Ba3ZrTi2O9 in Cmm2, (100) plane strained biaxially by -0.8% / rigid-ion Morse (force field) (remark: doubtful) / volume 13.3 Å³/atom
ordered Al0.125In0.125Ga0.75As in I-42m, +1% [100] uniaxial strain / LDA / volume 22.8 Å³/atom
berndtite (SnS2) in P-3m1, (0001) plane strained biaxially by -0.8% / PBEsol+D3 / volume 21.6 Å³/atom
SiC in P3m1 / PET-OMAD-S (machine-learned potential) / volume 10.3 Å³/atom [measured: SiC (R3m): volume = 10.33 Å³/atom (diffraction)]
BaMnWHfO6 in F-43m / PBEsol / volume 12.4 Å³/atom
Ga2Al2GeO8 in Cm / PBE / volume 10.8 Å³/atom
Ga8Te2Se3S3 in P3m1 / LDA / volume 23.8 Å³/atom
W7Nb in P-4m2, -0.8% [100] uniaxial strain / GFN1-xTB (tight binding) / volume 17.3 Å³/atom
w-BN in P63mc, (11-20) plane strained biaxially by -1% / PET-OMat-S (machine-learned potential) / volume 5.9 Å³/atom [measured: unstrained BN (F-43m): volume = 5.91 Å³/atom (diffraction)]
HfNb3O8 in Immm, (001) plane strained biaxially by -2.4% / MACE-MPA-0 (machine-learned potential) / volume 12.0 Å³/atom
SrSi6N8 in Imm2, -1.5% [001] uniaxial strain / PET-OMat-S (machine-learned potential) / volume 11.9 Å³/atom [measured: unstrained SrSi6N8 (Imm2): volume = 11.64 Å³/atom (diffraction)]
Ni2InBi in Pmn21, +3.6% [010] uniaxial strain / PET-OMat-S (machine-learned potential) / volume 17.9 Å³/atom
matlockite-type CaHBr / revPBE+D3(BJ) (remark: doubtful: it relaxed to a cell whose proportions differ from the given one's by over 8%) / volume 18.3 Å³/atom [measured: volume = 19.62 Å³/atom (diffraction)]
PbCaRu2O6 in I-42m / SevenNet-0 (machine-learned potential) / volume 12.3 Å³/atom
AlCl3 in P321 / PBE / volume 22.2 Å³/atom [measured: AlCl3 (C2/m): volume = 22.09 Å³/atom (diffraction)]
Ga3Al3NAs5 in Pm, +2.4% [001] uniaxial strain / PBEsol / volume 20.5 Å³/atom